Computed values

## LaNiCuAl<sub>2</sub> (P4/nmm), (100) face, 8.4 Å film
HSE06 hybrid DFT results
mean density of states in a window of roughly ±0.2 eV centred on E<sub>F</sub>: 0.505 states/eV per atom

## HfNbCS (P-6m2), (11-20) face, 5.0 Å film
HSE06 hybrid DFT results
mean density of states in a window of roughly ±0.2 eV centred on E<sub>F</sub>: 0.317 states/eV per atom

## LaScPt<sub>2</sub>Zn (I-4m2), (100) face, 8.1 Å film
HSEsol results
mean density of states in a window of roughly ±0.2 eV centred on E<sub>F</sub>: 0.530 states/eV per atom

## Ba<sub>4</sub>Sr<sub>4</sub>Ca<sub>5</sub> (I4/m), (100) face, 22.2 Å film
vdW-DF2 results
mean density of states in a window of roughly ±0.2 eV centred on E<sub>F</sub>: 1.548 states/eV per atom

## Mn2Fe (C2/c), (001) surface, 9.8 Å film
GGA-PBEsol results
mean density of states in a window of roughly ±0.2 eV centred on E<sub>F</sub>: 1.316 states/eV per atom

## MgTmSn (I4/mmm)
r2SCAN meta-GGA results
mean density of states in a window of roughly ±0.2 eV centred on E<sub>F</sub>: 1.236 states/eV per atom
spin polarisation in the vicinity of the Fermi level: -72.46 %
largest on-site spin moment: 1.516 Bohr magnetons
measured: ordered moment 6.73 μB (for Tm, 2 K, neutron powder diffraction)

## Sc2ZnN (Cmcm), (001) surface, 4.4 Å film
optB88-vdW results
mean density of states in a window of roughly ±0.2 eV centred on E<sub>F</sub>: 0.813 states/eV per atom

## BaCuSi (P-6m2), (11-20) face, 8.2 Å film
r2SCAN meta-GGA results
mean density of states in a window of roughly ±0.2 eV centred on E<sub>F</sub>: 0.728 states/eV per atom

## CaIr<sub>4</sub>Si<sub>2</sub> (P4<sub>2</sub>/mnm), (001) face, 7.6 Å film
HSE06 hybrid DFT results
mean density of states in a window of roughly ±0.2 eV centred on E<sub>F</sub>: 0.484 states/eV per atom

## Y<sub>2</sub>CoAl<sub>4</sub>Ge<sub>2</sub> (I4/mmm), (001) face, 9.7 Å film
DFT-LDA results
mean density of states in a window of roughly ±0.2 eV centred on E<sub>F</sub>: 0.644 states/eV per atom

## Ru5Rh (C2/m), (100) surface, 4.7 Å film
DFT-LDA results
mean density of states in a window of roughly ±0.2 eV centred on E<sub>F</sub>: 1.218 states/eV per atom

## TiW<sub>2</sub>CrN<sub>2</sub> (P4mm), (110) face, 8.4 Å film
r2SCAN meta-GGA results
mean density of states in a window of roughly ±0.2 eV centred on E<sub>F</sub>: 0.371 states/eV per atom

## HfZr<sub>2</sub>TiN<sub>4</sub> (P-6m2), (11-20) face, 7.7 Å film
HISS results
mean density of states in a window of roughly ±0.2 eV centred on E<sub>F</sub>: 0.299 states/eV per atom

## CrAs<sub>2</sub> (C2/m), (100) face, 7.6 Å film
r2SCAN meta-GGA results
mean density of states in a window of roughly ±0.2 eV centred on E<sub>F</sub>: 0.531 states/eV per atom
spin polarisation in the vicinity of the Fermi level: 42.18 %
largest on-site spin moment: 3.134 Bohr magnetons

## SrRuAlO<sub>6</sub> (P312)
GGA-PBEsol results
mean density of states in a window of roughly ±0.2 eV centred on E<sub>F</sub>: 0.430 states/eV per atom
spin polarisation in the vicinity of the Fermi level: 43.70 %
Hill-averaged shear modulus G<sub>H</sub>: 39.77 GPa
VRH-averaged elastic modulus E: 105.4 GPa
stiffness matrix element C11: 205.2 GPa
stiffness matrix element C12: 105.2 GPa

## WMo<sub>2</sub>Ru<sub>3</sub> (P-6m2), (11-20) face, 8.2 Å film
HSE06 hybrid DFT results
mean density of states in a window of roughly ±0.2 eV centred on E<sub>F</sub>: 0.625 states/eV per atom